Relaxed structures from a DFT study of P on O's site in TiO2 (P42/mnm)

They can include metastable forms and reference structures, such as a clean host or a free molecule. Learned potentials proposed many of the starting structures, and made any amorphous part.

A periodic cell (O51PTi26, charge +7), relaxed in r2SCAN with forces of up to 0.29 eV/Å left:
78
Lattice="9.1927 0 -2.9531 0 4.5963 -8.8593 4.5963 9.1927 0" pbc="T T T"
Ti 9.032 4.576 -11.642
Ti 6.923 6.898 -10.283
O 10.162 8.263 -10.343
O 8.327 10.051 -10.305
O 10.142 12.942 -10.309
O 8.324 5.494 -10.247
Ti 11.458 11.396 -10.246
O 1.498 6.109 -9.002
O 5.969 6.028 -8.856
Ti 4.764 9.443 -8.873
O 5.959 10.771 -8.889
O 10.59 5.975 -8.753
O 7.817 7.782 -8.825
Ti 9.189 9.122 -8.826
O 10.56 10.602 -8.819
O 12.442 12.33 -8.814
O 7.909 12.36 -8.814
Ti 9.224 4.433 -8.722
Ti 4.73 4.564 -8.75
O 5.452 8.337 -7.455
O 0.969 3.782 -7.35
O 3.675 5.516 -7.404
O 8.213 5.478 -7.432
Ti 6.831 6.937 -7.359
O 3.629 10.009 -7.41
O 8.274 10.065 -7.386
O 12.837 10.074 -7.381
Ti 6.964 11.613 -7.359
O 5.515 3.745 -7.296
Ti 11.537 7.008 -7.321
O 10.142 8.313 -7.342
Ti 11.396 11.492 -7.325
Ti 2.199 6.765 -7.177
O 7.794 3.14 -5.88
O 3.234 3.181 -5.859
O 5.924 6.082 -5.872
O 10.524 6.06 -5.864
O 3.219 7.718 -5.902
O 7.8 7.781 -5.902
Ti 4.64 9.23 -5.949
Ti 9.148 9.228 -5.949
O 5.961 10.633 -5.916
O 10.565 10.593 -5.86
Ti 4.528 4.728 -5.831
Ti 8.738 4.724 -5.826
Ti 2.411 2.159 -4.466
O 5.63 3.783 -4.503
O 10.061 3.862 -4.499
Ti 6.919 2.22 -4.372
Ti 6.853 7.04 -4.414
O 10.141 8.333 -4.413
O 5.491 8.389 -4.398
O 8.263 10.007 -4.406
O 12.868 10.03 -4.372
O 8.149 5.51 -4.299
Ti 11.429 6.982 -4.306
O 1.032 3.784 -4.21
O 3.625 5.396 -4.246
O 3.451 3.106 -3.107
Ti 4.987 4.547 -2.984
Ti 9.325 9.15 -2.95
Ti 4.411 9.224 -3.026
O 5.947 1.445 -2.905
O 7.82 3.174 -2.925
Ti 9.226 4.512 -2.92
O 10.55 6.044 -2.919
O 5.964 6.137 -2.856
O 3.281 7.739 -2.863
O 12.479 7.724 -2.915
O 7.865 7.804 -2.946
O 1.446 1.407 -2.76
Ti 2.23 4.361 -2.67
O 3.492 5.251 -1.494
Ti 7.133 6.859 -1.485
O 3.521 0.821 -1.44
P 2.002 0.86 -1.434
O 5.554 3.744 -1.379
O 5.861 8.655 -1.395

A periodic cell (O51PTi26, charge +1), relaxed in r2SCAN with forces of up to 0.20 eV/Å left:
78
Lattice="9.1927 0 -2.9531 0 4.5963 -8.8593 4.5963 9.1927 0" pbc="T T T"
Ti 6.911 6.974 -10.37
O 10.073 8.226 -10.356
O 8.318 5.542 -10.314
O 8.309 10.149 -10.314
Ti 11.448 11.386 -10.298
O 10.041 12.811 -10.303
Ti 4.805 4.679 -8.857
P 1.896 5.179 -8.865
O 6.098 5.99 -8.862
O 7.799 7.819 -8.858
Ti 4.646 9.234 -8.862
O 6.066 10.602 -8.865
O 12.329 12.393 -8.861
O 7.428 13.008 -8.865
Ti 9.255 4.614 -8.831
O 10.62 5.958 -8.837
O 3.18 7.858 -8.849
Ti 9.132 9.24 -8.831
O 10.619 10.518 -8.839
O 5.449 3.635 -7.414
O 8.316 5.487 -7.357
Ti 6.962 6.903 -7.368
Ti 11.461 6.904 -7.353
O 5.509 8.275 -7.396
O 10.066 8.276 -7.382
O 3.725 10.072 -7.364
O 12.911 10.086 -7.395
O 8.308 10.163 -7.407
Ti 11.566 11.491 -7.402
O 3.9 5.636 -7.337
Ti 2.369 7.019 -7.318
Ti 6.769 11.492 -7.288
O 5.325 12.732 -7.315
O 3.155 3.237 -5.941
O 7.788 3.196 -5.918
Ti 9.185 4.533 -5.891
Ti 4.553 4.6 -5.943
O 10.602 5.925 -5.909
O 6.068 5.981 -5.891
O 7.807 7.822 -5.914
Ti 4.618 9.136 -5.902
Ti 9.256 9.222 -5.901
O 6.025 10.544 -5.894
O 10.606 10.58 -5.904
O 3.246 7.787 -5.815
Ti 11.434 6.843 -4.464
Ti 6.939 6.894 -4.495
O 8.32 0.942 -4.448
Ti 2.312 2.254 -4.39
Ti 6.821 2.321 -4.436
O 10.086 3.612 -4.398
O 0.886 3.651 -4.423
O 5.512 3.697 -4.439
O 3.721 5.505 -4.431
O 8.331 5.496 -4.43
O 5.517 8.274 -4.419
O 10.085 8.264 -4.446
O 8.326 10.096 -4.434
O 6.089 1.349 -2.965
O 1.439 1.364 -2.971
O 3.251 3.213 -3.049
O 7.777 3.231 -2.959
Ti 4.594 4.635 -2.988
O 6.032 5.968 -2.982
Ti 4.623 9.198 -2.96
Ti 9.186 4.596 -2.93
O 10.579 5.928 -2.948
O 12.3 7.663 -2.943
O 3.142 7.793 -2.944
O 7.773 7.83 -2.926
Ti 13.412 9.134 -2.947
Ti 9.178 9.182 -2.935
Ti 6.778 6.902 -1.578
O 3.91 1.04 -1.539
Ti 2.433 2.424 -1.515
O 5.496 3.686 -1.475
O 3.719 5.485 -1.491
O 5.328 8.13 -1.543

A periodic cell (O51PTi26, charge +3), relaxed in r2SCAN with forces of up to 0.23 eV/Å left:
78
Lattice="9.1927 0 -2.9531 0 4.5963 -8.8593 4.5963 9.1927 0" pbc="T T T"
Ti 13.426 13.677 -11.71
O 10.085 8.216 -10.362
O 8.264 5.505 -10.327
Ti 6.815 6.919 -10.31
O 8.283 10.013 -10.306
O 10.08 12.896 -10.323
Ti 11.386 11.422 -10.228
O 5.928 6.013 -8.868
O 10.634 6.018 -8.865
O 7.775 7.764 -8.859
O 5.92 10.641 -8.892
O 7.89 12.255 -8.857
O 12.367 12.36 -8.873
Ti 4.579 4.596 -8.787
Ti 9.335 4.618 -8.84
O 3.157 7.752 -8.843
Ti 9.205 9.04 -8.818
Ti 4.585 9.25 -8.85
O 10.559 10.555 -8.811
O 5.497 3.714 -7.36
O 0.915 3.759 -7.448
O 8.263 5.498 -7.427
Ti 6.845 6.866 -7.359
O 5.475 8.304 -7.385
O 10.097 8.27 -7.351
O 8.264 10.039 -7.4
O 3.66 10.064 -7.375
O 12.882 10.128 -7.373
Ti 6.909 11.511 -7.401
Ti 11.473 11.568 -7.384
O 3.78 5.604 -7.266
Ti 2.444 7.037 -7.2
O 3.196 3.209 -5.953
O 7.777 3.192 -5.886
Ti 4.559 4.598 -5.877
Ti 9.032 4.631 -5.946
O 6.01 6.016 -5.875
O 10.557 5.994 -5.915
O 7.776 7.796 -5.915
Ti 4.679 9.248 -5.938
Ti 9.163 9.262 -5.931
O 5.974 10.62 -5.942
O 10.575 10.59 -5.887
O 3.215 7.868 -5.816
Ti 6.893 6.979 -4.455
O 8.313 0.893 -4.373
Ti 2.305 2.247 -4.441
Ti 6.818 2.291 -4.404
O 0.878 3.728 -4.432
O 5.534 3.734 -4.405
O 10.021 3.75 -4.444
O 3.711 5.533 -4.419
O 8.243 5.499 -4.414
Ti 11.379 6.762 -4.396
O 10.086 8.263 -4.44
O 5.51 8.367 -4.386
O 8.264 10.055 -4.432
Ti 2.346 6.913 -4.297
O 3.272 3.251 -3.133
O 1.358 1.528 -2.977
Ti 9.107 4.549 -2.953
Ti 4.665 4.67 -2.964
Ti 9.258 9.077 -3.008
Ti 4.525 9.333 -3.027
O 5.945 1.385 -2.938
O 7.763 3.177 -2.939
O 10.522 5.963 -2.924
O 5.937 6.088 -2.91
O 12.335 7.692 -2.948
O 3.244 7.786 -2.872
O 7.828 7.756 -2.92
Ti 2.339 2.742 -1.632
O 3.528 0.887 -1.544
O 5.477 3.715 -1.474
O 3.597 5.402 -1.474
Ti 7.002 6.736 -1.485
O 5.85 8.641 -1.315
P 2.214 0.54 -0.648

A periodic cell (O51PTi26, charge +7), relaxed in r2SCAN with forces of up to 0.25 eV/Å left:
78
Lattice="9.1927 0 -2.9531 0 4.5963 -8.8593 4.5963 9.1927 0" pbc="T T T"
O 8.351 5.465 -10.403
O 10.082 8.214 -10.368
Ti 7.109 6.846 -10.31
O 8.276 10.032 -10.314
O 10.152 12.87 -10.348
Ti 11.484 11.488 -10.239
O 5.792 6.122 -8.973
Ti 9.313 4.564 -8.872
O 10.605 6.03 -8.895
Ti 4.694 4.438 -8.815
O 3.305 7.775 -8.845
O 7.802 7.761 -8.834
Ti 9.197 9.098 -8.836
Ti 4.618 9.397 -8.822
O 10.573 10.564 -8.826
O 5.995 10.663 -8.842
O 7.886 12.299 -8.841
O 12.422 12.312 -8.828
Ti 4.517 13.496 -8.82
O 8.2 5.468 -7.494
O 0.983 3.739 -7.43
O 3.633 5.451 -7.445
Ti 11.426 6.926 -7.399
Ti 6.723 6.989 -7.398
O 10.1 8.307 -7.355
O 5.515 8.395 -7.366
O 3.661 10.101 -7.362
O 8.286 10.052 -7.375
Ti 11.475 11.339 -7.392
Ti 7.005 11.457 -7.359
O 5.575 3.709 -7.311
Ti 2.458 7.035 -7.282
O 12.841 9.973 -7.327
Ti 9.085 4.867 -6.059
Ti 4.538 4.688 -5.967
O 3.223 3.201 -5.869
O 5.95 6.029 -5.935
O 10.542 6.015 -5.91
O 7.815 7.734 -5.933
O 3.232 7.819 -5.895
Ti 9.134 9.196 -5.873
Ti 4.661 9.374 -5.889
O 5.984 10.683 -5.868
O 8.106 2.991 -5.808
O 10.584 10.619 -5.84
P 9.311 2.271 -5.079
O 3.643 5.54 -4.458
Ti 6.946 6.823 -4.488
O 5.556 8.291 -4.493
Ti 2.393 2.385 -4.406
O 9.989 3.408 -4.355
O 0.933 3.798 -4.389
O 5.485 3.819 -4.439
O 8.258 5.41 -4.442
Ti 11.358 6.821 -4.392
O 10.107 8.307 -4.432
O 8.221 10.057 -4.391
O 8.558 1.145 -4.318
Ti 6.512 2.373 -4.278
O 1.108 1.516 -3.001
O 7.695 3.192 -2.958
Ti 4.544 4.86 -2.976
O 10.542 5.936 -2.955
O 7.834 7.691 -2.978
O 12.354 7.749 -2.959
Ti 4.636 8.849 -3.049
Ti 9.138 9.021 -2.966
O 3.328 3.198 -2.947
Ti 9.158 4.606 -2.875
O 5.959 6.081 -2.942
O 3.187 7.74 -2.917
O 5.747 1.518 -2.807
Ti 4.088 2.405 -1.453
O 5.45 3.762 -1.46
O 3.658 5.548 -1.452
Ti 6.954 6.888 -1.455
O 5.565 8.351 -1.45
O 3.595 0.657 -1.447

A periodic cell (O127PTi64, charge +1), relaxed in r2SCAN:
192
Lattice="-9.1927 -9.1927 0 9.1927 -9.1927 0 0 -9.1927 11.8124" pbc="T T T"
O -1.445 -15.166 0
O 3.141 -15.144 0.002
Ti -0.015 -13.81 0.004
Ti -4.674 -13.702 -0.001
O -3.177 -12.417 0
O 1.4 -12.425 0.001
O 5.948 -12.433 0.001
O -1.41 -10.582 0
O 3.191 -10.611 0
O -6.382 -9.968 -0.001
Ti 0.002 -9.194 0
Ti 4.581 -9.204 0.006
Ti 8.795 -9.231 0.004
Ti -4.423 -9.099 0.001
P -7.325 -8.606 0
O -3.113 -7.795 -0.001
O 1.397 -7.793 0
O 5.983 -7.806 -0.001
O -1.388 -5.97 0
O 3.18 -5.968 0
Ti -4.581 -4.595 0.002
Ti -0.009 -4.588 -0.001
O 1.443 -3.165 0
O -1.493 -1.523 0.001
O -3.748 -10.147 1.442
O -0.933 -17.439 1.496
Ti -2.375 -16.02 1.473
O 0.881 -14.767 1.458
O -3.745 -14.666 1.472
O -0.886 -12.9 1.476
O 3.689 -12.914 1.496
O -5.512 -12.794 1.458
Ti -2.286 -11.508 1.473
Ti 2.298 -11.508 1.47
Ti 6.842 -11.548 1.528
O 0.896 -10.108 1.472
O 5.474 -10.112 1.474
O -0.884 -8.282 1.473
O 3.688 -8.294 1.473
O -5.311 -8.158 1.537
Ti -2.261 -6.868 1.511
Ti 2.291 -6.889 1.47
O -3.71 -5.532 1.483
O 0.895 -5.483 1.476
O -0.905 -3.699 1.488
Ti 2.391 -15.979 1.551
Ti -7.068 -11.491 1.581
O -8.488 -10.222 1.551
O -3.218 -16.984 2.948
O -1.423 -15.179 2.946
Ti -4.631 -13.754 2.946
O -3.201 -12.396 2.943
O 1.399 -12.423 2.942
O -1.415 -10.584 2.938
O 3.185 -10.603 2.947
O -6.055 -10.548 2.939
Ti -4.625 -9.191 2.947
Ti 0.005 -9.198 2.945
O 1.396 -7.795 2.94
O 3.18 -5.968 2.94
Ti 0.009 -18.355 2.986
O 1.402 -17.012 2.983
Ti -0.01 -13.806 2.974
Ti 4.597 -13.795 2.977
O -7.803 -12.405 2.992
O 5.986 -12.428 2.983
O 7.725 -10.59 2.966
Ti 4.589 -9.193 2.952
O -3.141 -7.82 2.97
O -1.4 -5.988 2.969
Ti -0.022 -4.626 2.969
O 3.237 -15.199 3.063
O 0.875 -19.292 4.442
O 3.696 -17.503 4.443
Ti -2.308 -16.08 4.413
O -3.715 -14.679 4.404
O 0.889 -14.706 4.43
O -5.503 -12.86 4.425
O -0.897 -12.895 4.414
O 3.694 -12.891 4.441
O 8.289 -12.892 4.438
Ti -2.327 -11.491 4.415
Ti 2.283 -11.511 4.401
O -3.699 -10.102 4.442
O 0.888 -10.11 4.415
O 5.48 -10.103 4.43
O -0.895 -8.293 4.428
O 3.691 -8.295 4.42
Ti 2.305 -6.891 4.414
O 0.887 -5.503 4.434
O -0.928 -17.489 4.454
Ti 2.277 -16.127 4.471
O 5.505 -14.695 4.456
Ti -6.878 -11.458 4.495
Ti 6.911 -11.473 4.451
Ti -2.324 -6.926 4.45
O 1.394 -21.585 5.91
O -1.403 -19.792 5.922
O 3.184 -19.778 5.929
Ti -0.017 -18.389 5.932
O -3.211 -16.986 5.894
O 1.394 -17.005 5.938
O 5.981 -16.988 5.917
O -6.001 -15.189 5.879
O -1.406 -15.19 5.891
O 3.19 -15.192 5.931
O 7.788 -15.191 5.922
Ti -4.592 -13.797 5.894
Ti -0.014 -13.8 5.909
Ti 4.601 -13.797 5.916
Ti 9.177 -13.797 5.911
O -3.202 -12.396 5.889
O 1.394 -12.391 5.903
O 5.989 -12.398 5.925
O -1.403 -10.598 5.89
O 3.185 -10.584 5.885
Ti -4.587 -9.198 5.914
Ti -0.013 -9.196 5.887
Ti 4.606 -9.197 5.901
O 1.394 -7.811 5.877
Ti -6.915 -16.125 7.347
Ti 2.311 -11.457 7.319
O -0.897 -22.089 7.401
Ti -2.323 -20.688 7.396
Ti 2.282 -20.71 7.415
O -3.698 -19.294 7.372
O 0.887 -19.304 7.398
O -5.495 -17.501 7.372
O -0.896 -17.485 7.386
O 3.692 -17.488 7.395
Ti -2.324 -16.111 7.359
Ti 2.306 -16.085 7.401
Ti 6.889 -16.077 7.395
O -8.302 -14.705 7.383
O -3.688 -14.693 7.356
O 0.888 -14.695 7.381
O 5.477 -14.682 7.407
O -5.497 -12.891 7.371
O -0.904 -12.89 7.377
O 3.69 -12.861 7.387
Ti -2.284 -11.468 7.359
O -3.715 -10.103 7.385
O 0.876 -10.098 7.372
O -0.927 -8.297 7.359
O -7.79 -17.011 8.828
O -3.141 -17.011 8.843
O -5.956 -15.195 8.752
O -1.4 -15.178 8.843
Ti -4.593 -13.791 8.838
O -3.206 -12.426 8.829
O 1.39 -12.405 8.819
O -1.468 -10.588 8.849
Ti 0.007 -9.158 8.834
Ti -0.011 -23.009 8.851
O -3.2 -21.59 8.87
O 1.4 -21.617 8.871
O -1.415 -19.778 8.875
O 3.185 -19.796 8.867
Ti -4.619 -18.385 8.866
Ti 0.002 -18.393 8.87
Ti 4.577 -18.39 8.865
O 1.396 -16.988 8.872
O 5.975 -16.986 8.865
O 3.18 -15.162 8.873
O 7.771 -15.18 8.865
Ti -0.025 -13.813 8.85
Ti 4.56 -13.753 8.863
O 3.139 -10.547 8.875
Ti 2.125 -11.49 10.231
O -0.885 -22.093 10.338
O 3.689 -22.107 10.318
Ti -2.286 -20.703 10.341
Ti 2.294 -20.708 10.348
O 0.895 -19.302 10.341
O 5.472 -19.306 10.341
O -0.884 -17.474 10.339
O 3.687 -17.487 10.342
O 8.262 -17.439 10.32
O -5.311 -17.349 10.276
Ti -2.264 -16.058 10.298
Ti 2.293 -16.084 10.344
Ti -6.794 -15.98 10.267
Ti 6.802 -16.033 10.332
O -3.711 -14.723 10.33
O 0.895 -14.675 10.338
O 5.448 -14.668 10.339
O -0.905 -12.891 10.326
Ti -2.357 -11.537 10.284
O 0.706 -10.224 10.261
O 0.882 -23.96 10.357
O -3.748 -19.339 10.371
O 3.681 -12.796 10.353

A periodic cell (O127PTi64, charge +7), relaxed in r2SCAN with forces of up to 0.12 eV/Å left:
192
Lattice="-9.1927 -9.1927 0 9.1927 -9.1927 0 0 -9.1927 11.8124" pbc="T T T"
Ti -4.566 -13.793 0.02
Ti 4.739 -13.59 0.005
O -3.23 -12.344 0.017
O -5.921 -10.619 0.021
O -1.41 -10.56 0.011
O 3.262 -10.623 0.018
Ti 4.6 -9.153 0
Ti -0.021 -9.142 0.041
O 1.385 -7.761 0.007
O 6.006 -7.785 0.029
O -1.394 -5.986 0.006
O 3.213 -5.984 0.006
O -1.356 -1.407 0.004
Ti 0.03 -13.813 0.051
Ti -4.494 -9.236 0.121
Ti 8.995 -9.189 0.118
O 0.969 -14.712 1.435
O 3.634 -12.97 1.431
O -5.513 -8.243 1.419
O -3.773 -5.513 1.392
O -0.883 -17.445 1.516
Ti -2.307 -16.021 1.524
O -3.677 -14.658 1.483
O -5.513 -12.894 1.486
O -0.887 -12.897 1.48
Ti -2.243 -11.528 1.471
Ti 2.261 -11.53 1.511
Ti -6.871 -11.445 1.457
O -3.679 -10.066 1.527
O 0.904 -10.068 1.467
O 5.536 -10.078 1.476
O -8.275 -10.014 1.454
O -0.913 -8.274 1.489
O 3.696 -8.295 1.47
Ti -2.316 -6.875 1.473
Ti 2.291 -6.861 1.459
O 0.917 -5.457 1.482
O -0.909 -3.679 1.477
Ti 6.886 -11.481 1.58
Ti 2.211 -16.195 1.67
O -3.196 -16.963 2.95
O 3.185 -15.234 2.933
O 5.991 -12.414 2.94
O 3.213 -10.61 2.942
Ti 0.002 -9.183 2.935
Ti 4.594 -9.205 2.909
O 1.4 -7.779 2.944
O -1.413 -5.955 2.935
Ti 0.006 -4.564 2.933
Ti -0.011 -18.458 3.022
O 1.383 -17.005 3.01
O -1.381 -15.174 2.965
Ti -4.606 -13.766 2.951
Ti -0.002 -13.78 3.02
Ti 4.587 -13.84 2.952
O -7.809 -12.351 2.953
O -3.196 -12.377 2.955
O 1.385 -12.383 2.96
O -6.001 -10.557 2.957
O -1.383 -10.59 2.956
O 7.813 -10.613 2.971
Ti -4.604 -9.154 3.03
O -3.209 -7.751 2.956
O 3.217 -5.997 2.956
O -0.898 -17.499 4.43
Ti -2.33 -16.067 4.448
O 0.925 -14.666 4.436
O 5.485 -14.675 4.424
O -5.51 -12.88 4.424
O -0.904 -12.89 4.433
O 3.677 -12.911 4.395
Ti -6.91 -11.499 4.405
Ti -2.302 -11.47 4.379
O -3.688 -10.06 4.423
O 0.921 -10.071 4.422
O 5.516 -10.101 4.409
O -0.892 -8.279 4.422
O 3.696 -8.303 4.423
Ti 2.3 -6.9 4.364
Ti -2.262 -6.85 4.409
O 0.929 -5.485 4.425
O 0.911 -19.277 4.462
O 3.689 -17.467 4.459
O -3.705 -14.659 4.458
O 8.326 -12.899 4.481
Ti 2.321 -11.487 4.451
Ti 6.913 -11.546 4.504
Ti 2.316 -16.035 4.56
Ti 0.042 -9.195 5.837
Ti 4.621 -9.207 5.805
O -1.395 -19.78 5.906
Ti -0.006 -18.355 5.912
Ti 4.604 -18.365 5.94
O -3.193 -16.986 5.913
O 1.388 -16.961 5.929
O 5.994 -16.963 5.89
O -5.97 -15.207 5.909
O -1.355 -15.211 5.898
O 3.205 -15.169 5.941
Ti -9.1 -13.825 5.9
Ti -4.65 -13.742 5.885
Ti 4.561 -13.727 5.898
O -7.758 -12.389 5.93
O 1.394 -12.362 5.918
O 5.977 -12.374 5.915
O -3.245 -12.337 5.909
O -5.952 -10.604 5.911
O -1.383 -10.579 5.901
O 3.219 -10.602 5.904
O 1.384 -7.758 5.906
O -1.35 -5.996 5.933
Ti 0.01 -13.767 5.951
O -0.921 -22.066 7.31
Ti -6.769 -16.18 7.287
Ti 6.805 -16.066 7.334
O -3.575 -14.64 7.272
Ti -2.307 -11.469 7.284
Ti -2.28 -20.652 7.409
Ti 2.34 -20.591 7.356
O -3.664 -19.278 7.367
O 0.93 -19.262 7.391
O -5.512 -17.556 7.37
O -0.894 -17.492 7.402
O 3.692 -17.485 7.393
Ti -2.229 -16.109 7.368
O 0.909 -14.656 7.414
O 5.494 -14.668 7.365
O -0.918 -12.877 7.384
O 3.687 -12.887 7.4
Ti 2.286 -11.438 7.405
O -3.664 -10.063 7.397
O 0.91 -10.018 7.404
O -0.909 -8.249 7.359
Ti 2.281 -16.073 7.459
O -5.556 -12.992 7.529
O -8.138 -14.592 7.591
O -5.748 -15.273 8.701
Ti -0.183 -9.14 8.736
Ti -4.483 -18.421 8.775
Ti -4.234 -13.889 8.796
Ti 4.627 -13.8 8.835
Ti -0.427 -22.881 8.894
O -3.171 -21.587 8.86
O 1.342 -21.509 8.874
O -1.38 -19.784 8.868
O 3.242 -19.801 8.888
Ti 0.011 -18.383 8.864
Ti 4.6 -18.356 8.871
O -3.233 -16.952 8.855
O 1.393 -16.97 8.879
O 5.995 -16.977 8.858
O -1.425 -15.153 8.869
O 3.218 -15.186 8.876
O 7.747 -15.187 8.862
Ti -0.009 -13.745 8.879
O -3.176 -12.352 8.879
O 1.361 -12.302 8.901
O -1.343 -10.59 8.865
O 3.249 -10.606 8.854
O -7.741 -16.985 9.019
Ti 2.232 -23.18 9.133
O 0.89 -23.708 10.253
O 3.514 -22.305 10.297
O 5.546 -19.256 10.342
O -3.699 -19.229 10.331
O -5.674 -17.566 10.34
P -7.191 -17.529 10.348
O -0.904 -17.48 10.326
O 8.287 -17.511 10.339
O 0.91 -14.651 10.337
O 5.51 -14.682 10.349
O 3.718 -12.904 10.332
Ti 2.428 -11.585 10.336
Ti -2.27 -11.413 10.296
O -0.992 -22.045 10.426
Ti -2.347 -20.617 10.371
Ti 2.28 -20.498 10.41
O 0.915 -19.231 10.357
O 3.694 -17.486 10.352
Ti -2.249 -16.099 10.353
Ti 6.851 -16.114 10.384
Ti 2.292 -16.047 10.362
O -3.698 -14.692 10.412
O -0.925 -12.873 10.352
O 1.244 -9.733 10.392
O -7.69 -16.867 11.638
O -1.364 -24.391 11.803
O 1.375 -21.531 11.801
O 5.986 -21.506 11.803
O -3.198 -16.991 11.799
Ti 0 -13.748 11.808
O 1.372 -12.309 11.783

A periodic cell (O51PTi26, charge +7), relaxed in HSE06 with forces of up to 0.18 eV/Å left:
78
Lattice="9.1927 0 -2.9531 0 4.5963 -8.8593 4.5963 9.1927 0" pbc="T T T"
Ti 9.013 4.578 -11.635
O 10.145 8.265 -10.354
O 8.322 5.482 -10.253
Ti 6.915 6.906 -10.277
O 8.34 10.053 -10.306
O 10.129 12.945 -10.304
Ti 11.464 11.385 -10.24
O 1.5 6.093 -8.993
O 5.97 6.035 -8.853
Ti 4.783 9.45 -8.874
O 5.971 10.754 -8.893
O 10.601 5.99 -8.763
O 7.813 7.779 -8.831
Ti 9.187 9.111 -8.822
O 10.581 10.6 -8.826
O 12.438 12.334 -8.804
O 7.895 12.353 -8.806
Ti 9.211 4.422 -8.708
Ti 4.735 4.562 -8.742
O 5.451 8.345 -7.452
O 3.685 5.505 -7.388
O 8.22 5.476 -7.418
Ti 6.833 6.934 -7.363
O 3.659 10.027 -7.408
O 8.291 10.054 -7.387
O 12.855 10.076 -7.377
Ti 6.955 11.632 -7.362
O 5.507 3.744 -7.308
O 0.944 3.774 -7.338
Ti 11.545 7.025 -7.314
O 10.125 8.315 -7.343
Ti 11.385 11.482 -7.32
Ti 2.197 6.761 -7.168
Ti 4.657 9.24 -5.959
Ti 9.136 9.231 -5.956
O 7.769 3.142 -5.878
O 3.22 3.172 -5.867
O 5.938 6.081 -5.879
O 10.56 6.066 -5.864
O 3.194 7.722 -5.907
O 7.78 7.784 -5.9
O 5.978 10.629 -5.909
O 10.573 10.591 -5.866
Ti 4.538 4.736 -5.828
Ti 8.719 4.709 -5.82
Ti 2.438 2.152 -4.471
O 5.612 3.786 -4.487
O 10.056 3.884 -4.499
Ti 6.919 2.205 -4.369
Ti 6.851 7.046 -4.414
O 10.131 8.33 -4.403
O 5.475 8.379 -4.404
O 8.28 10.012 -4.405
O 12.872 10.035 -4.375
O 3.646 5.416 -4.27
O 8.155 5.508 -4.313
Ti 11.417 6.988 -4.3
O 1.022 3.795 -4.205
O 3.422 3.131 -3.122
Ti 4.988 4.562 -2.988
Ti 4.402 9.228 -3.036
O 5.962 1.44 -2.904
O 7.814 3.164 -2.927
Ti 9.221 4.504 -2.921
O 10.572 6.048 -2.914
O 5.984 6.131 -2.856
O 12.465 7.734 -2.919
O 3.265 7.758 -2.869
O 7.859 7.796 -2.947
Ti 9.338 9.14 -2.946
O 1.449 1.393 -2.763
Ti 2.22 4.368 -2.661
O 3.498 5.251 -1.501
Ti 7.157 6.856 -1.494
P 2.001 0.844 -1.431
O 3.526 0.799 -1.439
O 5.55 3.751 -1.393
O 5.849 8.644 -1.392

A periodic cell (O51PTi26, charge +1), relaxed in HSE06:
78
Lattice="9.1927 0 -2.9531 0 4.5963 -8.8593 4.5963 9.1927 0" pbc="T T T"
Ti 6.907 6.985 -10.379
O 10.083 8.23 -10.365
O 8.31 5.521 -10.32
O 8.316 10.125 -10.312
Ti 11.448 11.384 -10.296
O 10.046 12.831 -10.302
Ti 4.808 4.685 -8.854
P 1.88 5.2 -8.866
O 6.083 5.998 -8.86
O 7.802 7.802 -8.859
Ti 4.658 9.247 -8.861
O 6.071 10.623 -8.864
O 12.324 12.37 -8.857
O 7.427 13.033 -8.863
Ti 9.277 4.63 -8.831
O 10.618 5.971 -8.83
O 3.184 7.843 -8.848
Ti 9.117 9.245 -8.822
O 10.621 10.531 -8.847
O 5.451 3.652 -7.415
O 8.316 5.476 -7.356
Ti 6.97 6.901 -7.372
O 5.506 8.289 -7.395
O 10.068 8.284 -7.376
O 3.724 10.06 -7.369
O 8.315 10.142 -7.41
O 12.911 10.074 -7.399
Ti 11.578 11.493 -7.41
O 3.899 5.621 -7.314
Ti 11.454 6.909 -7.342
Ti 2.367 7.031 -7.318
Ti 6.751 11.498 -7.271
O 5.33 12.744 -7.293
Ti 4.545 4.594 -5.95
O 3.16 3.221 -5.944
O 7.789 3.182 -5.917
Ti 9.175 4.522 -5.893
O 10.605 5.936 -5.902
O 6.079 5.996 -5.891
O 7.804 7.804 -5.917
Ti 4.611 9.122 -5.901
Ti 9.276 9.228 -5.896
O 6.027 10.555 -5.897
O 10.605 10.589 -5.901
O 3.241 7.777 -5.813
Ti 11.431 6.849 -4.466
Ti 6.949 6.885 -4.511
Ti 2.317 2.244 -4.382
Ti 6.807 2.325 -4.432
O 10.09 3.621 -4.4
O 0.884 3.668 -4.422
O 5.514 3.702 -4.43
O 3.725 5.49 -4.427
O 8.334 5.482 -4.43
O 5.511 8.284 -4.425
O 10.086 8.27 -4.447
O 8.326 10.081 -4.437
O 12.914 10.112 -4.446
O 3.248 3.2 -3.051
O 1.438 1.376 -2.984
O 6.086 1.368 -2.968
O 7.777 3.216 -2.953
Ti 4.581 4.636 -2.995
O 6.035 5.973 -2.98
Ti 4.635 9.203 -2.963
Ti 9.197 4.602 -2.925
O 10.575 5.938 -2.947
O 12.309 7.657 -2.946
O 3.134 7.775 -2.945
O 7.774 7.813 -2.925
Ti 13.402 9.139 -2.946
Ti 9.165 9.178 -2.927
O 3.904 1.026 -1.556
Ti 6.76 6.901 -1.598
O 5.336 8.139 -1.569
Ti 2.438 2.435 -1.503
O 5.498 3.697 -1.47
O 3.723 5.47 -1.489
